{"formula": "CdI2-type CoBr2", "xc": "B3LYP", "remark": "it relaxed far from the starting structure", "lattice constant a [Å]": 3.846, "lattice constant c [Å]": 9.086, "experiment": "a = 3.728 Å (CdI2 type)"}
{"formula": "AlB2-type LuB2", "sg": "P6/mmm", "xc": "RPBE", "lattice constant a [Å]": 3.257, "lattice constant c [Å]": 3.726, "experiment": "a = 3.246, c = 3.704 Å (hexagonal)"}
{"formula": "orthorhombic CrAg2O4", "xc": "vdW-DF3-opt2", "lattice constant a [Å]": 9.972, "lattice constant b [Å]": 6.919, "lattice constant c [Å]": 5.551, "experiment": "a = 10.063, b = 7.029, c = 5.54 Å (diffraction, on the paper's own axes)"}
{"formula": "W3Eu2O12", "sg": "C2/c", "xc": "PBE0", "lattice constant a [Å]": 7.714, "lattice constant b [Å]": 11.497, "lattice constant c [Å]": 11.471, "cell angle β [degrees]": 109.51}
{"formula": "CoB", "sg": "Pnma", "xc": "optB88-vdW", "lattice constant a [Å]": 5.199, "lattice constant b [Å]": 3.062, "lattice constant c [Å]": 3.908, "experiment": "a = 5.243, b = 3.037, c = 3.948 Å (diffraction, on the paper's own axes)"}
{"formula": "BiSbTeSe2", "sg": "R3m", "xc": "HSE06+D3", "lattice constant a [Å]": 4.112, "lattice constant c [Å]": 28.516, "experiment": "a = 4.16, c = 29.41 Å (powder XRD of crushed crystals)"}
{"formula": "Ga4Pb4GeS12", "sg": "P-42_1c", "xc": "GGA-PBEsol", "lattice constant a [Å]": 12.668, "lattice constant c [Å]": 6.023, "experiment": "a = 12.673, c = 6.128 Å"}
{"formula": "CrB-type NiZr", "xc": "PBE+D3", "lattice constant a [Å]": 3.251, "lattice constant b [Å]": 9.880, "lattice constant c [Å]": 4.041, "experiment": "a = 3.268, b = 9.937, c = 4.101 Å (diffraction, on the paper's own axes)"}
{"formula": "211 MAX phase AlTa2C", "xc": "HSE", "lattice constant a [Å]": 3.081, "lattice constant c [Å]": 13.857, "experiment": "a = 3.07, c = 13.8 Å (MAX phase)"}
{"formula": "FeSi-type OsSi", "sg": "P213", "xc": "r²SCAN", "lattice constant a [Å]": 4.761, "experiment": "a = 4.727 Å (experimental value quoted from Göransson et al.)"}
{"formula": "antifluorite Be2C", "xc": "AM05", "lattice constant a [Å]": 4.313, "experiment": "a = 4.33 Å (CaF2 type)"}
{"formula": "CrB", "sg": "Cmcm", "xc": "B3LYP", "lattice constant a [Å]": 2.931, "lattice constant b [Å]": 7.909, "lattice constant c [Å]": 2.943, "experiment": "a = 2.972, b = 7.865, c = 2.93 Å (powder, X-ray diffraction, on the paper's own axes)"}
{"formula": "Co3YB2", "sg": "P6/mmm", "xc": "vdW-DF-cx", "lattice constant a [Å]": 4.952, "lattice constant c [Å]": 3.007, "experiment": "a = 5.051 Å (298 K)"}
{"formula": "B4C", "sg": "Cm", "xc": "HSEsol", "lattice constant a [Å]": 8.707, "lattice constant b [Å]": 5.563, "lattice constant c [Å]": 5.012, "cell angle β [degrees]": 118.77}
{"formula": "Ni", "sg": "Fm-3m", "xc": "rVV10", "lattice constant a [Å]": 3.536, "experiment": "a = 3.52 Å (cubic, 300 K)"}
{"formula": "CsCl-type CoZr", "xc": "r²SCAN+D3", "lattice constant a [Å]": 3.191, "experiment": "a = 3.181 Å (CsCl type)"}
{"formula": "AgAlTe2", "sg": "I-42d", "xc": "HSE06+D3", "lattice constant a [Å]": 6.281, "lattice constant c [Å]": 11.845, "experiment": "a = 6.309, c = 11.85 Å (chalcopyrite, 298 K)"}
{"formula": "Nb2Rb3AsSe11", "sg": "Cc", "xc": "revPBE+D3", "lattice constant a [Å]": 14.905, "lattice constant b [Å]": 13.031, "lattice constant c [Å]": 9.896, "cell angle β [degrees]": 99.36}
{"formula": "Cd2EuP2", "sg": "P-3m1", "xc": "AM05", "lattice constant a [Å]": 4.285, "lattice constant c [Å]": 6.917, "experiment": "a = 4.325, c = 7.177 Å (trigonal CaAl2Si2-type, 298 K, XRD)"}
{"formula": "Hg3Tl2S4", "sg": "C2/c", "xc": "PBE0", "lattice constant a [Å]": 12.005, "lattice constant b [Å]": 6.714, "lattice constant c [Å]": 13.626, "cell angle β [degrees]": 111.29}
{"formula": "corundum-type Ta2Mg4O9", "xc": "GGA-PBEsol", "lattice constant a [Å]": 5.161, "lattice constant c [Å]": 14.015, "experiment": "a = 5.163, c = 14.035 Å (single crystal, single-crystal X-ray diffraction)"}
{"formula": "K2B4O7", "sg": "P-1", "xc": "AM05", "lattice constant a [Å]": 6.524, "lattice constant b [Å]": 9.742, "lattice constant c [Å]": 10.470, "cell angle α [degrees]": 89.21, "cell angle β [degrees]": 77.42, "cell angle γ [degrees]": 78.93}
{"formula": "BaSm2ZnO5", "sg": "Pnma", "xc": "r²SCAN+D4", "lattice constant a [Å]": 12.527, "lattice constant b [Å]": 5.795, "lattice constant c [Å]": 7.185, "experiment": "a = 7.204, b = 12.588, c = 5.812 Å (orthorhombic green phase (BaY2CuO5 type), (Pbnm setting, x-ray powder Rietveld refinement, on the paper's own axes)"}
{"formula": "Ga2BaSi2O8", "sg": "C2/c", "xc": "PBE+D3", "lattice constant a [Å]": 13.549, "lattice constant b [Å]": 13.306, "lattice constant c [Å]": 8.758, "cell angle β [degrees]": 100.76}